First-principles data

| Crystal | Space group | Case | Theory | Result | expt. |
|---|---|---|---|---|---|
| CaAs2S4 | P1 | - | r2SCAN+rVV10 | E_hull 77 meV atom⁻¹; energy of cohesion 3.70 eV per atom; ρ_calc 3.21 g/cm³ | - |
| Cu3Ag | I4/mmm | - | r²SCAN | bare plasma frequency ω_pl 8.81 eV; rms Fermi velocity ⟨v_F²⟩^(1/2) 11.7 ×10⁵ m/s; bulk resistivity × electron mean free path 7.57 ×10⁻¹⁶ Ω m²; ω_p,min 8.62 eV; max. plasma freq. 9.19 eV; resistivity scaling figure of merit ρλ for the best axis 7.01 ×10⁻¹⁶ Ω m² | - |
| silicon dioxide | #64 | - | HSE | calculated lowest direct bandgap 7.18 eV; calculated E_g (with SOC) 7.18 eV | SiO2 (P42/mnm): optical gap 8.75 eV (single crystal, 290 K, optical absorption threshold); SiO2 (amorphous, fused silica): band gap 9.0 eV (298 K) |
| Fr2LiPd3F12 | R-3m | - | r²SCAN | principal EFG component V_zz at the Fr site 2.93 ×10²¹ V/m²; EFG asymmetry (Fr) 0.31; principal EFG component V_zz at the Li site 0.011 ×10²¹ V/m²; EFG asymmetry (Li) 1; modulus of the lithium nuclear quadrupole coupling e²Qq/h 0.011 MHz; highest-frequency Li NQR line 0.006 MHz | - |
| Cu6IrO8Cl | #225 | - | r2SCAN shifted to the HSE06 gap | refractive index n (λ → ∞) 2.60; high-frequency dielectric constant ε_∞ 6.74; 589 nm refractive index 2.89; photon energy hν at the 1 per micron onset of direct absorption 2.49 eV; calculated E_onset − E_g 0.02 eV; photon energy hν at the 10 per micron onset of direct absorption 2.90 eV | - |
| Cu3GaSe4 | #121 | - | r²SCAN | ε_1 at 633 nm 0.49; imaginary part of the dielectric function at 633 nm 0.72 | - |
| ZnGa2Te3S | #1 | - | r2SCAN+rVV10 | ΔE_f -0.53 eV per atom | - |
| Ti2AuGa2 | #127 | - | r²SCAN | L* value 77; a* coordinate in CIELAB color space -2; b* value 2; CIELAB chroma C* 3 | - |
| Cs2SiSe3 | #12 | - | r2SCAN+rVV10 shifted to the HSE06 gap | n_b(589 nm) 2.00; refractive index at 589 nm in a direction 18° from the a axis 2.13; refractive index (589 nm, 52° from c) 2.16 | - |
| YMg11Rh | #12 | - | r²SCAN | hyperbolic bandwidth 0.00 eV; mean imaginary part of the interband dielectric function from 800 to 2500 nm 46 | - |
| HfZrIr2As2 | #6 | 193Ir Mössbauer spectrum | r²SCAN | average isomer shift relative to Ir metal 0.33 mm/s | - |
| Ni14PdCu | Amm2 | - | r²SCAN | ΔE_f 0.04 eV per atom | - |
| CdS | R3m | - | r2SCAN+rVV10 shifted to the HSE06 gap | calculated E_onset − E_g 0.02 eV; photon energy hν at the 10 per micron onset of direct absorption 3.46 eV; direct contribution to the absorption coefficient at 589 nm 0.00 per μm; ideal solar cell efficiency for a 0.5 μm thick absorber with direct absorption only 18.0 % | - |
| IrSbBr6 | C2 | - | r2SCAN+rVV10 shifted to the HSE06 gap | refractive index n (λ → ∞) 2.34; high-frequency dielectric constant ε_∞ 5.50; 589 nm refractive index 2.52; long-wavelength refractive-index anisotropy 0.104; birefringence at 589 nm 0.125; photon energy hν at the 1 per micron onset of direct absorption 2.50 eV | - |
| GdPt | #62 | - | r²SCAN | principal EFG component V_zz at the Gd site 7.60 ×10²¹ V/m²; EFG asymmetry (Gd) 0.81; modulus of the gadolinium nuclear quadrupole coupling e²Qq/h 233 MHz; highest-frequency Gd NQR line 129 MHz | - |
| Ca3YNi8 | #160 | - | r²SCAN | ΔE_f -0.18 eV per atom | - |
| Sc2Ni2Zn | #15 | - | r²SCAN | principal EFG component V_zz at the Sc site 2.00 ×10²¹ V/m²; EFG asymmetry (Sc) 0.43; modulus of the scandium nuclear quadrupole coupling e²Qq/h 10.7 MHz; highest-frequency Sc NQR line 2.24 MHz; principal EFG component V_zz at the Ni site 4.72 ×10²¹ V/m²; EFG asymmetry (Ni) 0.35 | - |
| Pt12CuZn3 | #123 | - | r²SCAN | ΔE_f -0.31 eV per atom | - |
| Pd8Ga2Si | #12 | - | r²SCAN | unscreened Drude ħω_p 4.10 eV; smallest eigenvalue of the unscreened plasma frequency tensor 3.62 eV; plasmonic figure of merit −ε′/ε″ at 633 nm 0.26; solar absorptance at zero transmittance 38 %; luminous transmittance T_lum for a 10 nm thin film 26 %; hyperbolic bandwidth 0.00 eV | - |
| La4Se7S | #1 | - | r2SCAN+rVV10 | energy separation between the two highest valence bands 0.01 eV | - |
| Fe4AlGe | Pmc21 | - | r²SCAN | bulk modulus B_0 150 GPa | - |
| La6SiSb2Te3 | #12 | - | r2SCAN+rVV10 | La 5d partial density of states at the Fermi level per eV per La atom 0.59; La 4f partial density of states at the Fermi level per eV per La atom 0.082; Si 3p partial density of states at the Fermi level per eV per Si atom 0.098; Sb 5s partial density of states at the Fermi level per eV per Sb atom 0.002; Sb 5p partial density of states at the Fermi level per eV per Sb atom 0.079; Te 5s partial density of states at the Fermi level per eV per Te atom 0.002 | - |
| Sc2Pd8As | #123 | - | r²SCAN | Sc 3d electron count per atom (filled states) 1.7; occupied Sc 3d band center relative to the Fermi level -2.75 eV; Pd 4d electron count per atom (filled states) 9.3; occupied Pd 4d band center relative to the Fermi level -3.11 eV; As 4s electron count per atom (filled states) 1.6; occupied As 4s band center relative to the Fermi level -12.37 eV | - |
| La5Mg2Ru3 | #199 | - | r²SCAN | unscreened Drude ħω_p 1.48 eV; lowest plasmon excitation energy 10.93 eV; solar absorptance at zero transmittance 42 %; luminous transmittance T_lum for a 10 nm thin film 18 %; mean imaginary part of the interband dielectric function from 800 to 2500 nm 39 | - |
| Ba2AgGa7 | P-4m2 | - | r²SCAN | ε_1 at 633 nm -0.55; imaginary part of the dielectric function at 633 nm 26 | - |
| Ti2Ir5ZnB2 | #127 | - | r²SCAN | product of resistivity and electron mean free path along the least favourable axis 227 ×10⁻¹⁶ Ω m² | - |
| NbNiCu | #44 | - | r²SCAN | L* value 78; a* coordinate in CIELAB color space 1; b* value -3; CIELAB chroma C* 4 | - |
| In3Ga | #59 | - | r²SCAN | In 5s electron count per atom (filled states) 1.2; occupied In 5s band center relative to the Fermi level -4.69 eV; In 5p electron count per atom (filled states) 1.7; occupied In 5p band center relative to the Fermi level -3.65 eV; Ga 4s electron count per atom (filled states) 1.2; occupied Ga 4s band center relative to the Fermi level -5.66 eV | - |
| Cs2MgF4 | #139 | - | r²SCAN | energy separation between the two highest valence bands 0.00 eV | - |
| CaSc3Al8 | #156 | - | r²SCAN | distance between nearest aluminum atoms 2.63 Å; Sc–Al nearest-neighbor distance 3.13 Å; Ca–Al nearest-neighbor distance 3.17 Å | - |
| Mg4Mn5Te3O18 | C2/c | - | r2SCAN+U shifted to the HSE06 gap | refractive index (589 nm, 24° from c) 1.89; refractive index at 589 nm in a direction 26° from the a axis 1.90; n_b(589 nm) 1.92 | - |
| Ba2CuZnSn2 | #187 | - | r²SCAN | wavelength of the reflectance dip 500 nm; reflectance at the dip 20 % | - |